Simulation summary

## MgNbNi2 (Fm-3m, no. 225)
r2SCAN results
density ρ: 7.021 g/cc
mean nearest-neighbour (NN) spacing: 2.622 Å
lattice parameter a: 6.055 Å
mean distance d_avg of the 8 nearest atoms from the Ni site: 2.622 Å

## CoCuGe2Y (I-4m2, no. 119)
PBEsol results
density ρ: 7.457 g/cc
mean nearest-neighbour (NN) spacing: 2.499 Å
lattice parameter a: 3.999 Å
lattice constant c: 9.932 Å
mean distance d_avg of the 4 nearest atoms from the Cu site: 2.351 Å

## HgPb4Se5 (R-3m, no. 166)
HSE06 results
density ρ: 8.435 g/cc
mean nearest-neighbour (NN) spacing: 3.022 Å
lattice parameter a: 4.309 Å
lattice constant c: 52.30 Å
mean distance d_avg of the 6 nearest atoms from the Hg site: 2.920 Å

## Co2Si2Y (I4/mmm, no. 139)
PBEsol results
density ρ: 6.146 g/cc
mean nearest-neighbour (NN) spacing: 2.394 Å
lattice parameter a: 3.831 Å
lattice constant c: 9.680 Å
mean distance d_avg of the 16 nearest atoms from the Y site: 3.034 Å
observed: a = 3.888, c = 9.734 Å (powder, X-ray diffraction)

## Ge3S2Te4 (P3m1, no. 156)
r²SCAN+D3(BJ) results
density ρ: 5.802 g/cc
mean nearest-neighbour (NN) spacing: 2.651 Å
lattice parameter a: 3.662 Å
lattice constant c: 19.53 Å
Ge-site bond distance averaged over the first neighbor shell: 2.628 Å

## GeLi2S4Zn (Pmn21, no. 31)
HSE06 results
density ρ: 2.908 g/cc
mean nearest-neighbour (NN) spacing: 2.272 Å
lattice parameter a: 7.462 Å
unit cell dimension b: 6.849 Å
lattice constant c: 6.261 Å
mean distance d_avg of the 4 nearest atoms from the Li site: 2.417 Å
observed: GeLi2S4Zn (α, orthorhombic): density 2.922 g/cm³ (X-ray density)

## Ni5V (F-43m, no. 216)
r2SCAN results
density ρ: 8.629 g/cc
mean nearest-neighbour (NN) spacing: 2.399 Å
lattice parameter a: 6.424 Å
mean distance d_avg of the 16 nearest atoms from the V site: 2.693 Å

## BiO3Ti (P63/mmc, no. 194)
PBEsol results
density ρ: 7.453 g/cc
mean nearest-neighbour (NN) spacing: 2.055 Å
lattice parameter a: 3.519 Å
lattice constant c: 12.66 Å
mean distance d_avg of the 6 nearest atoms from the Bi site: 2.363 Å

## NTiV2 (P4/nmm, no. 129)
r2SCAN results
density ρ: 5.851 g/cc
mean nearest-neighbour (NN) spacing: 2.117 Å
lattice parameter a: 3.022 Å
lattice constant c: 10.18 Å
mean distance d_avg of the 5 nearest atoms from the Ti site: 2.121 Å

## As4CdMgSi2 (I-4, no. 82)
PBEsol results
density ρ: 4.340 g/cc
mean nearest-neighbour (NN) spacing: 2.428 Å
lattice parameter a: 5.901 Å
lattice constant c: 10.82 Å
mean distance d_avg of the 4 nearest atoms from the Mg site: 2.603 Å

## C14H12Ag2F6N4S4 (P-1)
r²SCAN+D3(BJ) results
density ρ: 2.176 g/cc
mean nearest-neighbour (NN) spacing: 1.279 Å
lattice parameter a: 7.080 Å
unit cell dimension b: 8.383 Å
lattice constant c: 9.021 Å
S-site bond distance averaged over the first neighbor shell: 1.671 Å

## La3Cr2N6 (I4/mmm), spins alternating (100) planes
r2SCAN results
density ρ: 6.743 g/cc
mean nearest-neighbour (NN) spacing: 2.075 Å